Pb2Ge2TeSe3 (space group Cm)
functional: PET-MAD-S 1.6 (machine-learned potential)
compression modulus: 23 GPa

Mg₂InSn (space group Cmmm)
functional: PET-OMat-S (machine-learned potential)
compression modulus: 43 GPa

CsRbBrI (space group I4/mmm)
functional: GGA-PBEsol
compression modulus: 15 GPa

Fe₃Co₂Ni (space group Cmmm)
functional: MEAM (force field)
remark: doubtful: it relaxed to a cell whose proportions differ from the given one's by over 8%
compression modulus: 204 GPa

Mg2HfTiO6 (space group P4/mmm)
functional: GGA-PBEsol
compression modulus: 186 GPa

ordered LiAl₀.₅Ga₀.₅O₂ (space group Pc)
functional: SevenNet-l3i5 (machine-learned potential)
compression modulus: 88 GPa

Li₃Cu₂Cl₅ (space group C2/m)
functional: MACE-MPA-0 (machine-learned potential)
compression modulus: 18 GPa

Y₄P₂Se₂S (space group P4̄2m)
functional: PET-MAD-S 1.6 (machine-learned potential)
compression modulus: 50 GPa

ordered Sc₀.₇₅Al₀.₂₅N (space group Pm3̄m)
functional: MACE-MPA-0 (machine-learned potential)
compression modulus: 216 GPa

Fe₃Ni₄ (space group R3m)
functional: SevenNet-l3i5 (machine-learned potential)
compression modulus: 116 GPa

CoCu2 (space group I4/mmm)
functional: EAM (force field)
compression modulus: 129 GPa

TiIn₃O₆ (space group R3)
functional: MACE-MPA-0 (machine-learned potential)
compression modulus: 143 GPa

cubic perovskite calcium tin oxide (space group Pm3̄m)
functional: SevenNet-0 (machine-learned potential)
compression modulus: 151 GPa
experimental value: CaSnO3 (Pnma): bulk modulus = 166 GPa (powder, ultrasonic interferometry)

FeAs₄ (space group C2/c)
functional: PET-OMat-S (machine-learned potential)
compression modulus: 95 GPa

Cs3P2Br9 (space group P-3m1)
functional: SevenNet-0 (machine-learned potential)
compression modulus: 5 GPa

ordered Hf₀.₅Ti₀.₅N (space group P4/nmm)
functional: GGA-PBE
compression modulus: 257 GPa